Computed values

Within WC, Ni₂SnZr [P6₃/mmc, hexagonal] is found to have a V/N of 15.6 A^3/atom. Experimentally, Ni2SnZr (Fm-3m) has a volume of 15.45 Å³/atom (diffraction).

CuCo2Ni2 [C2/m] was studied in r2SCAN, where its V/N equals 10.7 A^3/atom.

Within r²SCAN+D3(BJ)-ATM, AsBeCs₂PRb₂ [R3m, rhombohedral] (+2.25% biaxial strain in the (0001) plane) is found to have a V/N of 40.5 A^3/atom.

BaBrCl [Pnma, orthorhombic] was studied in AM05, where its V/N equals 34.1 A^3/atom.

Within HSE06, Br₆In₂KSc [R3, rhombohedral] is found to have a V/N of 37.3 A^3/atom.

MoPt₂ [Immm, orthorhombic] (-0.8% biaxial strain in the (100) plane) was studied in PET-OMat-S (machine-learned potential), where its V/N equals 15.2 A^3/atom. Experiment gives unstrained MoPt2 (Immm) a volume of 15.06 Å³/atom (diffraction).

Within HSE06, Ti2RhAl3 [P3m1] is found to have a V/N of 15.9 A^3/atom.

Within vdW-DF3-opt1, Hf₂MoNi [P4/mmm, tetragonal] is found to have a V/N of 16.6 A^3/atom.